Nb1 Sn2 (Fddd) / r2SCAN+rVV10, for the best-conducting or the mean polarisation / energy of the lowest-lying plasmon mode for the most conducting or the mean polarization 16.51 eV
Zn(NH3)CN2 (Fdd2) / r2SCAN+rVV10 / formation energy from the elements -0.3 eV per atom
olivine-type Ca2SnS4 / r2SCAN+rVV10 with independent particles and HSE06's gap, at 589 nm / refractive-index anisotropy Δn at 589 nm (when below the direct energy gap) 0.108 / real part of the refractive index at 589 nm (provided the direct gap exceeds the photon energy) 2.23
AuCu3-type LuGa3 / r2SCAN meta-GGA / α²F-weighted log-average phonon energy from r2SCAN 12.8 meV / r2SCAN London penetration depth λL in the clean limit 33 nm / ξ_clean (r²SCAN) 362 nm / spread of SC gap Δ(k) over the FS, r2SCAN 28 % / twice the first moment of the Eliashberg function α²F(ω) in r2SCAN 134 meV²
Be1 Os2 Si1 (P4/mmm) / r2SCAN meta-GGA / formation energy from the elements -0.2 eV per atom
Cs2CeBr6 (P-3m1) / r2SCAN+rVV10 / net spin moment 0.0 μB/atom
Cs1 Cu3 O2 (P-3m1) / r2SCAN+rVV10 / mean atomic volume 20 Å^3/atom; vs experiment: volume 21.65 Å³/atom (diffraction)
Ga1 Si1 Yb1 (P-6m2) / r2SCAN meta-GGA / net spin moment 0.0 μB/atom
TaGe2 (Cmcm) / r2SCAN+rVV10 / mean atomic volume 16 Å^3/atom; vs experiment: TaGe2 (P6222): volume 15.79 Å³/atom (diffraction)
Al1 B1 Cu2 Se4 (I-4) / HSE06 hybrid DFT / net spin moment 0.0 μB/atom
Hf1 I6 Li2 (R-3) / r2SCAN+rVV10 / mean atomic volume 34 Å^3/atom
Ba2 Pb1 (P42/mnm) / rev-vdW-DF2 / crystal density 4.62 g/cc / energy relative to the most stable decomposition products 259 meV atom⁻¹ / DOS at EF 0.36 per eV per atom
Ag2 Cu1 Rb1 Te2 (C2/m) / r2SCAN+rVV10 / crystal density 6.37 g/cc / energy relative to the most stable decomposition products 18 meV atom⁻¹ / crystal binding energy relative to isolated atoms 3.14 eV per atom
F9 Ga1 Sc2 (P-3m1) / r2SCAN meta-GGA / formation energy from the elements -3.8 eV per atom
In1 Mn2 Pd4 Sn1 (R-3m) / r2SCAN meta-GGA / site magnetic moment (max.) 4.21 μB / magnetisation μ0M 0.79 T / magnitude of the spin polarisation of the Fermi-level density of states 7 % / energy gain of the FM state over the most stable alternative spin configuration 14 meV per magnetic atom
sodium hexafluoroyttrate (Na3YF6) (Fm-3m) / r2SCAN, of the electrons alone, at long wavelengths / optical anisotropy Δn 0.000 / refractive index (RI) 1.369